Computed values

PbGe (space group F-43m) was studied in DFT (PBE) (remark: without LO-TO splitting), where its highest zone-center phonon equals 176 cm-1. Cd2Ge (space group Fm-3m) was studied in DFT (PBEsol) (remark: without LO-TO splitting), where its highest zone-center phonon equals 128 cm-1. ZnCdMgS3 (space group P3m1) was studied in DFT (PBE) (remark: without LO-TO splitting), where its highest zone-center phonon equals 390 cm-1. CaMgGe (space group F-43m) (-2% biaxial strain in the (111) plane) was studied in DFT (PBEsol) (remark: without LO-TO splitting), where its highest zone-center phonon equals 236 cm-1. Within MACE-MPA-0 (machine-learned potential), Al2LiNaO4 (space group Pc) (remark: without LO-TO splitting) is found to have a highest zone-center phonon of 839 cm-1. BAl2N3 (space group I-4m2) was studied in DFT (PBEsol) (remark: without LO-TO splitting), where its highest zone-center phonon equals 973 cm-1. MgGeO3 (space group C2/m) was studied in MACE-MPA-0 (machine-learned potential) (remark: without LO-TO splitting), where its highest zone-center phonon equals 789 cm-1. When MgGeO3 (R-3) is measured, the highest zone-centre phonon is 722 cm⁻¹ (powder, Raman and infrared spectroscopy). Bi2O2Se (space group I4/mmm) was studied in DFT (LDA) (remark: without LO-TO splitting), where its highest zone-center phonon equals 438 cm-1. Within DFT (PBEsol), ZnHgCdTe3 (space group P3m1) ((0001) in-plane biaxial strain of -3.6%) (remark: without LO-TO splitting) is found to have a highest zone-center phonon of 185 cm-1. Within MACE-MPA-0 (machine-learned potential), ScP (space group P63/mmc) (in the unit cell of TiP) (remark: without LO-TO splitting) is found to have a highest zone-center phonon of 478 cm-1. Within PET-OMat-S (machine-learned potential), Ru3Ni (space group P-6m2) (+3% biaxial strain in the (0001) plane) (remark: without LO-TO splitting) is found to have a highest zone-center phonon of 268 cm-1. Within DFT (LDA), half-Heusler NiLuSb (remark: without LO-TO splitting) is found to have a highest zone-center phonon of 203 cm-1. SnAgAu2 (space group Fm-3m) was studied in SevenNet-0 (machine-learned potential) (remark: without LO-TO splitting), where its highest zone-center phonon equals 88 cm-1. Within PET-OMAD-S (machine-learned potential), TaSiC2 (space group P3m1) (remark: without LO-TO splitting) is found to have a highest zone-center phonon of 800 cm-1. Within DFT (PBE), InAl3N4 (space group C2/m) (remark: without LO-TO splitting) is found to have a highest zone-center phonon of 698 cm-1. D019 MgCd3 (space group P63/mmc) was studied in DFT (PBE) (remark: without LO-TO splitting), where its highest zone-center phonon equals 181 cm-1. Ga4Pb (space group P4/nbm) was studied in AM05 (remark: without LO-TO splitting), where its highest zone-center phonon equals 173 cm-1. PbSnSi6 (space group R3m) was studied in GFN1-xTB (tight binding) (remark: without LO-TO splitting), where its highest zone-center phonon equals 441 cm-1. C2Si (space group P3m1) ((0001) in-plane biaxial strain of -3.6%) was studied in non-SCC DFTB (tight binding) (remark: without LO-TO splitting), where its highest zone-center phonon equals 1182 cm-1. RbAgI2 (space group P-3m1) was studied in PET-MAD-S 1.6 (machine-learned potential) (remark: without LO-TO splitting), where its highest zone-center phonon equals 100 cm-1. Within SevenNet-0 (machine-learned potential), BiRbK2I6 (space group Fm-3m) (remark: without LO-TO splitting) is found to have a highest zone-center phonon of 125 cm-1. BN (space group P-6m2) was studied in DFT (LDA) (remark: without LO-TO splitting), where its highest zone-center phonon equals 1423 cm-1. In experiments on BN (hexagonal, AA' stacking, P63/mmc), the highest zone-centre phonon is 1366 cm⁻¹ (Raman spectroscopy). MgSiTa2O8 (space group P2) was studied in MACE-MPA-0 (machine-learned potential) (remark: without LO-TO splitting), where its highest zone-center phonon equals 841 cm-1. SnSi2GeO8 (space group C2) was studied in DFT (r2SCAN) (remark: without LO-TO splitting), where its highest zone-center phonon equals 1101 cm-1. GaInN2 (space group P3m1) ((0001) in-plane biaxial strain of +2%) was studied in GFN1-xTB (tight binding) (remark: without LO-TO splitting), where its highest zone-center phonon equals 456 cm-1. AgMo (space group R-3m) was studied in MACE-MPA-0 (machine-learned potential) (remark: without LO-TO splitting), where its highest zone-center phonon equals 157 cm-1. HfZr4O10 (space group I4/m) was studied in DFT (r2SCAN) (remark: without LO-TO splitting), where its highest zone-center phonon equals 668 cm-1. Within PET-OMAD-S (machine-learned potential), ZnCuTi2Si4 (space group P-4m2) (remark: without LO-TO splitting) is found to have a highest zone-center phonon of 377 cm-1. Sb4Se3Te3 (space group C2) was studied in PET-OMAD-S (machine-learned potential) (remark: without LO-TO splitting), where its highest zone-center phonon equals 183 cm-1. NbSc2SrO6 (space group R32) was studied in DFT (PBEsol) (remark: without LO-TO splitting), where its highest zone-center phonon equals 733 cm-1. Mo3Hf4C3N4 (space group I4mm) was studied in PET-OMat-S (machine-learned potential) (remark: without LO-TO splitting), where its highest zone-center phonon equals 620 cm-1. Within PET-MAD-S 1.6 (machine-learned potential), Ca3GeSe4 (space group Pm-3m) (remark: without LO-TO splitting) is found to have a highest zone-center phonon of 200 cm-1.